Computed values

Cr (space group Im-3m), (001) surface, 9.8 Å film / r2SCAN (remark: doubtful) / work function 3.7 eV; vs measured: Cr (Im-3m): work function = 4.5 eV
WMoN2 (space group Imm2), (100) surface, 4.3 Å film / r2SCAN / work function 4.2 eV
PbCdTe<sub>2</sub> (space group R-3m), (11-20) surface, 6.6 Å slab / LDA / work function 4.8 eV
IrPtSi<sub>2</sub> (space group P2<sub>1</sub>/m), (010) surface, 3.6 Å slab / PBEsol / work function 4.7 eV
t-Te, (0001) surface, 7.9 Å slab / r2SCAN / work function 4.7 eV; vs measured: Te (P3121): work function = 4.95 eV
CoPdGe<sub>2</sub> (space group P2<sub>1</sub>), (001) surface, 4.9 Å slab / PBEsol / work function 4.7 eV
TiTaRe2 (space group Fm-3m), (110) surface, 6.7 Å film / LDA / work function 5.0 eV
Si2CGe (space group Pmn21), (100) surface, 4.9 Å film / PBE+D3(BJ) / work function 4.9 eV
Cu<sub>3</sub>Se<sub>2</sub> (space group P-42<sub>1</sub>m), (100) surface, 6.2 Å slab / vdW-DF-C09 / work function 5.5 eV
fcc Ca, (110) surface, 17.4 Å slab / PBEsol / work function 2.9 eV; vs measured: Ca (Fm-3m): work function = 3 eV (thermionic emission)
PdNi (space group R-3m), (11-20) surface, 5.3 Å slab / PBEsol / work function 4.8 eV
Zr<sub>3</sub>C<sub>2</sub>N (space group P-31m), (10-10) surface, 9.7 Å slab / PBEsol / work function 3.3 eV
NbCoPb (space group F-43m), (110) surface, 8.5 Å film / PBE / work function 3.9 eV
HfTa<sub>3</sub> (space group Cmmm), (010) surface, 11.8 Å slab / PBEsol / work function 4.4 eV
Lu3Pt2NiBi3 (space group Imm2), (010) surface, 20.6 Å film / PBEsol / work function 3.8 eV
Sc<sub>2</sub>Ta<sub>2</sub>GaAs (space group F222), (110) surface, 4.5 Å slab / PBE / work function 3.8 eV
ZrTiN2 (space group R-3m), (10-10) surface, 5.3 Å film / LDA / work function 4.0 eV
NiCu<sub>6</sub> (space group C2/m), (100) surface, 4.2 Å slab / MS2 / work function 4.8 eV
ZrWC2 (space group P-6m2), (11-20) surface, 7.6 Å film / AM05 / work function 3.0 eV
Sc<sub>2</sub>Al (space group P6<sub>3</sub>/mmc), (10-10) surface, 4.2 Å slab / PBEsol / work function 3.5 eV
LaNi<sub>2</sub>Ge<sub>2</sub> (space group I4/mmm), (100) surface, 4.2 Å slab / PBEsol / work function 4.0 eV
FeTi2S4 (space group C2/m), (001) surface, 10.1 Å film / AM05 (remark: doubtful) / work function 4.9 eV
NbW<sub>2</sub>Mo<sub>2</sub> (space group Fmmm), (010) surface, 9.0 Å slab / PBEsol / work function 4.7 eV
LaRu<sub>2</sub>P<sub>2</sub> (space group I4/mmm), (101) surface, 3.8 Å slab / PBEsol / work function 4.5 eV